Calculations on trigonal Ga3In9S5Se6Te in No. 157 ((0001)-plane biaxial strain: -1%) with PBE+D3(BJ) yield a calculated band gap of 0.77 eV.

With DFT-PBE, we obtain for MnFeAs in P-62m (-0.75% biaxial strain in the (10-10) plane) a lattice constant c of 3.313 Å, a density of 7.947 g/cm³, a shortest distance from Fe to its first shell of neighbours of 2.340 Å, a longest distance from Fe to its first shell of neighbours of 2.397 Å and a strain normal to the (10-10) plane of 0.708 %. Experimentally, unstrained MnFeAs (P-62m) has a = 6.263, c = 3.544 Å (diffraction).

With DFT-PBE, we obtain for monoclinic BeGa2O4 in No. 11 ((001)-plane biaxial strain: +1.2%) (remark: without LO-TO splitting) a top optical phonon of 808 cm-1.

With DFT-PBE, we obtain for rhombohedral Ge3N8Zr3 in No. 146 (remark: doubtful: it includes the strain energy of another functional's geometry) an energy of formation of -0.57 eV/atom.

With revPBE, we obtain for trigonal CGePb2 in No. 156 an energy of formation of 1.02 eV/atom.

Calculations on hexagonal BaSe3V in No. 194 (FM) with DFT (LDA) yield an energy of formation of -1.24 eV/atom.

Calculations on cubic niobium(III) nitride (lattice fixed to that of HfN) with PET-OMAD-S (machine-learned potential) yield a shear modulus (Hill average) of 109.3 GPa, a Young's modulus (Hill average) of 281.8 GPa, an elastic constant C11 of 415.1 GPa, an elastic constant C12 of 126.3 GPa, an elastic constant C44 of 90.64 GPa and a Poisson's ratio (Hill average) of 0.289. When unstrained NbN (Fm-3m) is measured, the shear modulus is 165 GPa (Voigt average of elastic constants measured by neutron scattering), the Young's modulus is 400 GPa (sound velocity), the C11 is 608 GPa (295 K, neutron scattering), the C12 is 134 GPa (295 K, neutron scattering), the C44 is 117 GPa (295 K, neutron scattering) and the Poisson's ratio is 0.26 (sound velocity).

With MACE-MPA-0+D3(BJ) (machine-learned potential), we obtain for In2Ge2O7 in Fd-3m (at 6 GPa) a volume of 10.4 Å³/atom. When In2Ge2O7 (C2/m) at ambient pressure is measured, the volume is 12.54 Å³/atom (diffraction).

Calculations on tetragonal O5SbTa in No. 107 with DFT-PBEsol yield a volume of 18.4 Å³/atom.

With GFN1-xTB (tight binding), we obtain for trigonal AsGa3InP3 in No. 156 a bulk modulus of 69 GPa.

Calculations on Li2GaAlO4 in C2/m with GLLB-SC yield a calculated smallest direct gap of 7.497 eV.

With GLLB-SC, we obtain for Sr2HfSnO6 in P4/mmm a calculated smallest direct gap of 5.479 eV.

With SevenNet-0 (machine-learned potential), we obtain for LiLa3In4 in I4mm an energy of formation of -0.50 eV/atom.

With DFT-PBE, we obtain for MnFePd6 in P4/mmm an energy of formation of -0.17 eV/atom.

Calculations on cubic CaKO6TaZr in No. 216 with SevenNet-l3i5 (machine-learned potential) yield a lowest optical phonon at the zone centre (negative if imaginary) of -164.3 cm⁻¹.

Calculations on GaN (gallium mononitride) ((0001)-plane biaxial strain: -1.5%) with GFN1-xTB (tight binding) yield a volume of 12.7 Å³/atom. Experimentally, unstrained GaN (P63mc) has a volume of 11.52 Å³/atom (diffraction).

Calculations on tetragonal N4Ta3W3 in No. 99 with DFT (LDA) yield a calculated band gap of 0.00 eV.

With DFT-PBEsol, we obtain for RbInH4 in I-4m2 an energy of formation of -0.04 eV/atom.

With GFN1-xTB (tight binding), we obtain for rhombohedral Co4NiSi10 in No. 166 a volume of 13.9 Å³/atom.

Calculations on Pb2TiSiO6 in Fm-3m with PW91 yield a calculated band gap of 1.71 eV.

With WC, we obtain for TiO2 in P42/nmc a calculated smallest direct gap of 2.497 eV. In experiments on TiO2 (anatase, I41/amd), the smallest direct gap is 3.5 eV.

Calculations on orthorhombic AsGa4P3 in No. 38 (P = 3 GPa) with GW (G₀W₀@PBEsol) yield a calculated band gap of 1.89 eV. As measured, GaP0.75As0.25 (alloy, F-43m) has a band gap of 2.12 eV (300 K, indirect, single-crystal epitaxial film, optical measurement).

With SevenNet-l3i5 (machine-learned potential), we obtain for monoclinic GeO7Sc2Si in No. 8 a lowest optical phonon at the zone centre (negative if imaginary) of 89.43 cm⁻¹.

Calculations on hexagonal MoNbS2Se2 in No. 187 with DFT (LDA) yield a density of states within about 0.4 eV of the Fermi level of 0.398 states/eV per atom and an energy relative to the P3m1 order with 40% unlike pairs of 4.141 meV/atom.